Simulation summary

crystal & space group & method & remark & result & measured \\
\hline
Li4FeSbO6 & C2 & r2SCAN+U & - & calculated min. direct gap 2.79 eV; bandgap calculated with spin–orbit coupling (SOC) 2.77 eV & - \\
Na2SnS2 & Pnma & hybrid DFT (HSE06) & - & calculated min. direct gap 0.99 eV; bandgap calculated with spin–orbit coupling (SOC) 0.95 eV & - \\
Zn3Te2Se & Imm2 & hybrid DFT (HSE06) & - & calculated min. direct gap 2.06 eV & - \\
ThTe2I2 & C2/m & hybrid DFT (HSE06) & - & calculated min. direct gap 1.33 eV; bandgap calculated with spin–orbit coupling (SOC) 1.14 eV & - \\
La5AlSi2O13 & P21/m & hybrid DFT (HSE06) & - & calculated min. direct gap 6.16 eV & - \\
Ga4Sb2O9 & Pbam & hybrid DFT (HSE06) & - & calculated min. direct gap 4.12 eV; bandgap calculated with spin–orbit coupling (SOC) 4.04 eV & - \\
HfSe2S & P21/m & hybrid DFT (HSE06) & - & calculated min. direct gap 1.55 eV; density 6.35 g/cm^3; energy relative to competing phases 2 meV/atom & - \\
Cu2SnSeS2 & Cmc21 & r2SCANh & - & calculated min. direct gap 0.59 eV; density 5.12 g/cm^3; energy relative to competing phases 9 meV/atom & - \\
BiZrO4 & P-1 & hybrid DFT (HSE06) & - & calculated min. direct gap 2.26 eV; bandgap calculated with spin–orbit coupling (SOC) 2.26 eV & - \\
Ba2NdSbO6 & R-3 & hybrid DFT (HSE06) & 4f levels left out & calculated min. direct gap 5.92 eV & - \\
NaSr3NbO6 & R-3c & hybrid DFT (HSE06) & - & calculated min. direct gap 4.95 eV & - \\
Ce3ZrO8 & P4/mmm & hybrid DFT (HSE06) & - & calculated min. direct gap 3.69 eV; bandgap calculated with spin–orbit coupling (SOC) 3.58 eV; density 7.07 g/cm^3; energy relative to competing phases 46 meV/atom & - \\
CsCl3 & Pnma & hybrid DFT (HSE06) & - & calculated min. direct gap 4.28 eV; density 2.71 g/cm^3; energy relative to competing phases -14 meV/atom & - \\
MgV4O10 & P-1 & hybrid DFT (HSE06) & - & calculated min. direct gap 2.75 eV; density 3.52 g/cm^3; energy relative to competing phases 21 meV/atom & - \\
Ba3WN4 & Pbca & hybrid DFT (HSE06) & - & calculated min. direct gap 2.93 eV & - \\
AgMg2InTe4 & I-42m & hybrid DFT (HSE06) & - & calculated min. direct gap 2.06 eV & - \\
monoclinic HfO2 & P21/c & PBE0 & - & calculated min. direct gap 6.55 eV; density 10.08 g/cm^3; energy relative to competing phases -380 meV/atom & smallest direct gap 5.61 eV (monoclinic, powder, 300 K, diffuse reflectance), density 10.3 g/cm³ (monoclinic, powder) \\
K4ZnBi2 & C2221 & r2SCAN+rVV10 & - & calculated min. direct gap 0.89 eV & - \\
Ca3CoN3 & P63/m & DFT (r2SCAN) & - & calculated min. direct gap 0.90 eV & - \\
ordered Hg0.25Cd0.75O & Pmn21 & hybrid DFT (HSE06) & - & calculated min. direct gap 0.60 eV & - \\
AsSe2 & C2 & hybrid DFT (HSE06) & - & calculated min. direct gap 1.87 eV; bandgap calculated with spin–orbit coupling (SOC) 1.72 eV & - \\
Ba2LaTaO6 & C2/m & r2SCAN0 & - & calculated min. direct gap 6.35 eV; density 7.17 g/cm^3; energy relative to competing phases -32 meV/atom & - \\
CaTa2O6 & Pbcn & hybrid DFT (HSE06) & - & calculated min. direct gap 6.08 eV; bandgap calculated with spin–orbit coupling (SOC) 6.03 eV; density 7.23 g/cm^3; energy relative to competing phases 20 meV/atom & CaTa2O6 (phase not stated): band gap 4.0 eV \\
CaSc2O4 & Pnma & hybrid DFT (HSE06) & - & calculated min. direct gap 5.22 eV & - \\
Cd3O2S & Cc & hybrid DFT (HSE06) & - & calculated min. direct gap 1.14 eV & - \\
Sr3Nb6O11 & P-3m1 & hybrid DFT (HSE06) & - & calculated min. direct gap 1.77 eV & - \\
CuMg2GaS4 & I-42m & hybrid DFT (HSE06) & - & calculated min. direct gap 2.96 eV; bandgap calculated with spin–orbit coupling (SOC) 2.95 eV & - \\
KBa4Bi3O & I4/mcm & hybrid DFT (HSE06) & - & calculated min. direct gap 1.41 eV & - \\
Ca5CdO6 & C2/m & hybrid DFT (HSE06) & - & calculated min. direct gap 4.90 eV; bandgap calculated with spin–orbit coupling (SOC) 4.74 eV & - \\
Ba3MgTa2O9 & P-3m1 & r2SCANh & - & calculated min. direct gap 4.91 eV; bandgap calculated with spin–orbit coupling (SOC) 4.66 eV; density 7.66 g/cm^3; energy relative to competing phases -70 meV/atom & density 7.637 g/cm³ (hexagonal perovskite, ceramic, X-ray density) \\
ZnZrN2 & Pna21 & hybrid DFT (HSE06) & - & calculated min. direct gap 4.04 eV; bandgap calculated with spin–orbit coupling (SOC) 3.74 eV & - \\
ordered CuGaTe1.5Se0.5 & C2 & hybrid DFT (HSE06) & - & calculated min. direct gap 1.28 eV & - \\